Simulation summary

With r²SCAN, we obtain for trigonal Hf₂Ti₂O (#164) a minimum optical phonon frequency ω_min at the Γ point (imaginary modes negative) of 75.51 cm^-1.
Calculations on FeNi4 (Immm) with EAM (force field) (remark: without LO-TO splitting) yield a highest optical phonon frequency at Γ of 416 cm^-1.
Calculations on Li2Ga (Cmcm) (-2% uniaxial strain along [010]) with PET-MAD-S 1.6 (machine-learned potential) (remark: without LO-TO splitting) yield a highest optical phonon frequency at Γ of 418 cm^-1.
With r²SCAN, we obtain for trigonal ScHf₃O₂S₂ (#156) (fixed ScHf₃C₂S₂ cell) a DOS within ~0.2 eV of EF of 0.715 states/eV per atom.
With PET-OMAD-S (machine-learned potential), we obtain for Ta3VC2 (Pm) a G_VRH of 108.6 GPa, a VRH-averaged elastic modulus E of 281.2 GPa, a VRH Poisson's ratio of 0.295, a longitudinal acoustic velocity (polycrystalline average) of 5.305 km/s, a shear sound speed (polycrystalline) of 2.862 km/s and an elastic-constant Debye temperature TD of 405.6 K.
With r²SCAN, we obtain for rhombohedral W₄Ti₃ (#160) a phonon contribution to the basal-plane electrical resistivity at 300 K of 30.80 micro-ohm cm, a phonon-limited resistivity along the c axis at 300 K of 36.57 micro-ohm cm, an EPC constant λ of 0.447 and an electron MFP at 300 K of 4.025 nm.
Calculations on cubic TiAuGa (#216) with WC (remark: doubtful) yield a directionally averaged hole effective mass (harmonic mean) of 0.928 m₀.
Calculations on tetragonal BaNi₂P₂ (#139) (under 1.5 GPa pressure) with r2SCAN+SOC yield a DOS within ~0.2 eV of EF of 0.674 states/eV per atom.
With MACE-MPA-0 (machine-learned potential), we obtain for InGa2AlSb4 (Amm2) (-3% biaxial strain in the (100) plane) a strain energy per atom of 17.02 meV/atom and an average in-plane normal stress (+ tensile, − compressive) of -2.933 GPa.
Calculations on Sr2ZnPBi (P21/m) with r2SCAN+D3(BJ) yield a calculated smallest valence-to-conduction band gap at the same k-point of 0.676 eV.
With r2SCAN+SOC, we obtain for orthorhombic Ca₂CuS₃ (#71) a DOS within ~0.2 eV of EF of 0.110 states/eV per atom.
Calculations on monoclinic GaGeTe (#12) (+2.25% [100] uniaxial strain) with r2SCAN+rVV10+SOC yield a strain energy per atom of 3.763 meV/atom and a stress along the uniaxial loading direction (positive for tension) of 1.936 GPa.
With GGA-PBEsol, we obtain for orthorhombic La₂Co₄Sb₃As (#38) a ΔHf of -0.6 eV per atom.
Calculations on Zn2SiO4 (P-3m1) with rigid-ion Morse (force field) yield a G_VRH of 54.53 GPa, a VRH-averaged elastic modulus E of 142.6 GPa, an elastic stiffness constant C11 of 160.8 GPa, an elastic stiffness constant C12 of 94.42 GPa, an elastic stiffness constant C13 of 71.39 GPa and an elastic stiffness constant C33 of 358.1 GPa.
With r²SCAN, we obtain for tetragonal Ca₂Ir₂GaSi (#99) an a-axis lattice constant of 4.199 Å, a unit cell dimension c of 6.931 Å, a D_calc of 7.643 g/cm³ and a mean nearest-neighbour distance of 2.639 Å.
Calculations on In2S3 (I41md) with GGA-PBEsol (remark: without LO-TO splitting) yield a highest optical phonon frequency at Γ of 344 cm^-1. In the lab, In2S3 (beta, I41/amd) shows a highest zone-centre phonon of 368 cm⁻¹ (300 K, Raman).